Computed values

With DFT-LDA, we obtain for NbRuN2 [P-6] a density of states within about 0.4 eV of the Fermi level of 0.638 states/eV per atom.

Calculations on WTa3S7Se [P3m1] with PBE+D3(BJ) (remark: doubtful) yield a density of states within about 0.4 eV of the Fermi level of 0.479 states/eV per atom.

Calculations on tetragonal Ba3Zr2S4Te3 [I4mm] (at 6 GPa) with LAK yield a density of states within about 0.4 eV of the Fermi level of 0.125 states/eV per atom.

Calculations on monoclinic Zr6CB5 [C2/m] with DFT (PBEsol) yield a density of states within about 0.4 eV of the Fermi level of 0.486 states/eV per atom.

Calculations on monoclinic Mn2CoNiP2 [P2_1/m] with vdW-DF-cx yield a density of states within about 0.4 eV of the Fermi level of 0.597 states/eV per atom, a spin polarisation near the Fermi level of -40.12 % and a largest spin moment on one atom of 2.468 μB.

With r2SCAN meta-GGA, we obtain for orthorhombic dicalcium ruthenate [Cmce] a density of states within about 0.4 eV of the Fermi level of 0.220 states/eV per atom, a spin polarisation near the Fermi level of -80.46 % and a largest spin moment on one atom of 1.452 μB. When Ca2RuO4 (S-Pbca (insulating)) is measured, the ordered moment is 1.3 μB (for Ru, neutron powder diffraction).

Calculations on tetragonal iron [I4/mmm] with DFT (PBE) yield a density of states within about 0.4 eV of the Fermi level of 1.269 states/eV per atom and a largest spin moment on one atom of 1.571 μB. As measured, Fe (fcc, Fm-3m) has an ordered moment of 0.7 μB (for Fe, metastable fcc phase).

Calculations on C14 NbFe2 with DFT (PBEsol) yield a density of states within about 0.4 eV of the Fermi level of 1.399 states/eV per atom, a spin polarisation near the Fermi level of -5.33 % and a largest spin moment on one atom of 1.319 μB.

Calculations on hexagonal Cr2MoN3 [P-62c] with DFT (PBE) (remark: doubtful) yield a density of states within about 0.4 eV of the Fermi level of 0.613 states/eV per atom, a spin polarisation near the Fermi level of 33.27 % and a largest spin moment on one atom of 1.244 μB.

With rev-vdW-DF2, we obtain for monoclinic WMo2NbTe8 [Pm] a density of states within about 0.4 eV of the Fermi level of 0.388 states/eV per atom.

Calculations on LaIBr [P-6m2] with vdW-DF-cx (remark: doubtful) yield a density of states within about 0.4 eV of the Fermi level of 0.860 states/eV per atom.

Calculations on Pt3In2 [P63/mmc] (-0.75% uniaxial strain along [0001]) with rev-vdW-DF2 (remark: doubtful) yield a density of states within about 0.4 eV of the Fermi level of 0.203 states/eV per atom.

Calculations on orthorhombic CdCoO2 [Pmc2_1] (spins alternating (001) planes) with PBE+U (remark: doubtful) yield a density of states within about 0.4 eV of the Fermi level of 0.120 states/eV per atom.

Calculations on tetragonal FeYAsS [P4/nmm] (spins alternating (001) planes) with DFT (PBE) yield a density of states within about 0.4 eV of the Fermi level of 0.596 states/eV per atom, a largest spin moment on one atom of 1.919 μB and an energy relative to the ferromagnetic start of 2.07 meV per Fe atom.

With DFT (PBEsol), we obtain for Ta3Si [P42/n] (-0.8% uniaxial strain along [001]) a density of states within about 0.4 eV of the Fermi level of 0.596 states/eV per atom, an energy relative to the unstrained cell of 0.880 meV/atom and a uniaxial stress, positive in tension of -1.966 GPa.

Calculations on monoclinic Ti2VCN2 [C2/m] (C2/m order) with r2SCAN meta-GGA yield a density of states within about 0.4 eV of the Fermi level of 0.417 states/eV per atom.

With TPSS, we obtain for monoclinic Li3Ni4NbO8 [C2/m] (no spin) a density of states within about 0.4 eV of the Fermi level of 0.378 states/eV per atom.

With DFT (PBE), we obtain for tetragonal LiPbTiH6 [P4_2/mmc] a density of states within about 0.4 eV of the Fermi level of 0.291 states/eV per atom and an energy relative to the F-43m order of 33.37 meV/atom.

With TPSS, we obtain for monoclinic Co3Ni5Si3Ge [Pm] (+3.38% shear strain between [001] and [100]) a density of states within about 0.4 eV of the Fermi level of 0.623 states/eV per atom.

Calculations on monoclinic ordered In0.5Al0.5Sb [Cm] (+1% uniaxial strain along [010]) with DFT (PBEsol) yield a density of states within about 0.4 eV of the Fermi level of 0.525 states/eV per atom, an energy relative to the unstrained cell of 0.365 meV/atom and a uniaxial stress, positive in tension of 0.375 GPa.

Calculations on hexagonal Sr5Bi3 [P6_3/mcm] (+1.5% uniaxial strain along [1-100]) with DFT (PBEsol) yield a density of states within about 0.4 eV of the Fermi level of 0.334 states/eV per atom, an energy relative to the unstrained cell of 1.612 meV/atom and a uniaxial stress, positive in tension of 0.943 GPa.

With r2SCAN meta-GGA, we obtain for monoclinic WRe2SnTe8 [Pm] a density of states within about 0.4 eV of the Fermi level of 0.580 states/eV per atom.

Calculations on tetragonal V2MoS6 [P4_2/mnm] (at 5 GPa) with DFT (PBEsol) yield a density of states within about 0.4 eV of the Fermi level of 0.643 states/eV per atom.

With DFT-LDA, we obtain for tetragonal Sr3Sn2Te7 [I4/mmm] (at 2 GPa) (remark: doubtful) a density of states within about 0.4 eV of the Fermi level of 0.378 states/eV per atom.